Simulation summary

* orthorhombic PbS<sub>6</sub>SrZr<sub>2</sub> (Pmm2): GGA-PBEsol theoretical energy gap 0.59 eV
* orthorhombic CdTe<sub>3</sub>Zn<sub>2</sub> (C222<sub>1</sub>): revPBE+D3 m<sub>h</sub>* (harmonic average over directions) 0.199 m_0, G<sub>H</sub> 15.90 GPa, VRH-averaged elastic modulus E 42.90 GPa, Poisson's ratio (Voigt–Reuss–Hill average) 0.349, longitudinal sound velocity v<sub>l</sub> (polycrystalline) 3.500 km/s
* orthorhombic BaNi<sub>8</sub>Sn<sub>2</sub>Zr (Cmmm), -2.25% [100] uniaxial strain, lateral dimensions fixed: MACE-MPA-0 (machine-learned potential) strain energy 4.646 meV/atom, uniaxial tensile stress (negative in compression) -4.315 GPa
* cubic Mg<sub>2</sub>Zr (Fd-3m): GGA-PBEsol mean atomic volume 21.5 Å3/atom
* cubic Fe<sub>3</sub>Sn (Fm-3m): GGA-PBEsol net magnetization 1.53 Bohr magnetons per atom [experiment: Fe3Sn (P63/mmc): net moment 1.7 μB/atom (at 2 K, by SQUID magnetometry, on a single crystal)]
* tetragonal NbO<sub>4</sub>Y (P-4m2): GGA-PBEsol (remark: doubtful) m<sub>e</sub>* 0.60 m_0
* AsCl<sub>3</sub>, two-dimensional (2D) nanosheet: DFT-LDA m<sub>e</sub>* 0.62 m_0
* Sn2SSe (Pmm2): PET-OMat-S (machine-learned potential) ΔE<sub>f</sub> -0.42 eV per atom
* orthorhombic GeN<sub>3</sub>P (Amm2): GGA-PBE mean atomic volume 12.1 Å3/atom
* rutile O<sub>2</sub>V: GGA-PBEsol mean atomic volume 9.6 Å3/atom [experiment: volume 9.77 Å³/atom (diffraction)]
* fcc Cu: GGA-PBEsol density of states within about 0.2 eV of the Fermi energy 0.298 states/eV per atom, mean Fermi speed 10.87 10⁵ m/s, G<sub>H</sub> 61.81 GPa, VRH-averaged elastic modulus E 165.3 GPa, elastic constant C<sub>11</sub> 211.8 GPa, elastic constant C<sub>12</sub> 148.6 GPa [experiment: shear modulus 45 GPa (approximate), Young's modulus 130 GPa (soft), C11 168 GPa (fcc, single crystal), C12 121.4 GPa (single crystal, 300 K)]
* trigonal Pt<sub>2</sub>S<sub>3</sub>Se<sub>3</sub>Sn (P3m1): HSE03 theoretical E<sub>g</sub> (direct) 1.251 eV